Calculated properties

Crystal & Space group & System & Theory & Remark & Result & experimental value \\
\hline
1T-HfS2 & P-3m1 & Sc on Hf's site & DD-RSH-CAM & this method missed its lab check & highest thermodynamically stable charge state 0.00 e; minimum stable charge q$_{min}$ -1 e & - \\
bis(bis(trimethylsilyl)amido)germanium adsorbed on bare Cu(111) & - & coverage 0.67 per nm², intact & vdW-DF2 & the same calculation in r2SCAN+rVV10 missed its lab check & adsorbate binding energy E$_b$ (more negative = stronger binding) -0.78 eV & - \\
hexagonal La$_2$O$_3$ & No. 164 & O vacancy defect, charge +1, spin 1/2, on the O site with 6 La at a mean 2.73 Å, about D3d symmetry, nucleus: La with 6 O at 2.30 to 2.72 Å, with the most spin, mean of 6 alike & DFT-HSE06 & - & N↑ − N↓ in the atom's Voronoi cell 0.121 electrons; s-orbital spin population in the atom's PAW sphere 0.003 electrons; PAW-sphere p spin population of the atom 0.009 electrons; d-projected spin magnetization within the atom's PAW sphere 0.014 electrons; f-electron spin density integrated over the atomic PAW sphere 0.005 electrons & - \\
SnPbO$_3$ & No. 161 & - & DD-PBE0 on r²SCAN+rVV10 geometries & - & theoretical VBM–CBM gap 2.91 eV & SnPbO3 (Fd-3m): band gap 2.8 eV (powder, UV-vis diffuse reflectance) \\
gaseous tungsten hexafluoride (WF6) & - & W atom (bonded to 6 F), single molecule in vacuum & RPBE ΔSCF on r²SCAN+rVV10 geometries & its lab check passed, but lacked some of these elements; its calibration, in a metal, may not carry over; functionals disagree widely; less sure for a transition metal in a compound & tungsten 4f7/2 ionisation energy referred to the vacuum level and calibrated against one measured line 45.18 eV & - \\
hydroxylated β-Ga$_2$O$_3$(010) (5.8 terminal OH/nm², 5.8 bridging OH/nm²) & - & S atom (in C2H5S; bonded to C, and to Ga of the surface; accepting an H bond from O) of the adsorbed product of the step OH* + EtSH → SEt* + H2O, θ = 0.73 nm⁻² & HSE06 ΔSCF on r²SCAN+rVV10 geometries & not checked against measurements; the product may have lower forms & ΔBE(S 2p3/2) vs. S bonded to H and C in EtSH(g) -2.33 eV & - \\
vacuum-separated HfO$_2$ (100) slab containing 6 cation planes and constructed from the non-centrosymmetric orthorhombic structure (space group Pca2_1) & - & polar along c, each face carrying 1 HCl per 25 Å² surface cell & r²SCAN+rVV10 & not checked against measurements & bond length averaged over cation layer 1 as counted from each of the two surfaces 2.147 Å; bond length averaged over cation layer 2 as counted from each of the two surfaces 2.123 Å; bond length averaged over cation layer 3 as counted from each of the two surfaces 2.127 Å & - \\
clean ($\bar{1}$11) face of ZrO$_2$ in the monoclinic phase & - & Zr atom (in C6H18N3Zr; bonded to 3 N, and to 3 O of the surface) of reacted Zr(NMe2)4 (split into C6H18N3Zr (on O and Zr) and C2H6N (on Zr)), θ = 0.75 nm⁻² & r²SCAN ΔSCF on r²SCAN+rVV10 geometries & its lab check passed, but had no case like this; its calibration, in a metal, may not carry over; other products may be lower; less sure for a transition metal in a compound & Zr 3d5/2 binding energy (referenced to the vacuum level of the adsorbate-free surface, calibrated to one measured line) 186.16 eV & - \\
pristine Ru(0001) & - & N atom (in C4H12N2Si; bonded to 2 C and Si, and to Ru of the surface) of reacted SiH2(NMe2)2 (split into C4H13N2Si (on Ru) and H (on Ru)), θ = 0.99 nm⁻² & RPBE ΔSCF on r²SCAN+rVV10 geometries & its lab check passed, but had no case like this; other products may be lower & N 1s core-level binding energy (CLBE, Fermi-level reference, aligned to one measured peak) 398.91 eV & - \\
cuprite (Cu$_2$O) & - & Ti incorporated on the Cu sublattice & DFT-HSE06 & - & shortest Ti–O separation, defect charge +2 1.86 Å; Ti displacement from the ideal lattice site, charge state +2 1.05 Å; shortest Ti–O separation, defect charge +1 1.89 Å; Ti displacement from the ideal lattice site, charge state +1 0.04 Å & - \\
diamond (C) & - & substitutional K dopant & DFT-r2SCAN & - & Q$_{Bader}$(K), q = +1 0.59 e; Q$_{Bader}$(K), q = 0 0.55 e; Q$_{Bader}$(K), q = -1 0.57 e; Q$_{Bader}$(K), q = -2 0.52 e & - \\
the reaction AlF* + H* → Al* + HF* on Mo(110) & - & - & rev-vdW-DF2 & this method puts whole depositions too far uphill & ΔE of reaction with adsorbates at infinite separation 2.34 eV & - \\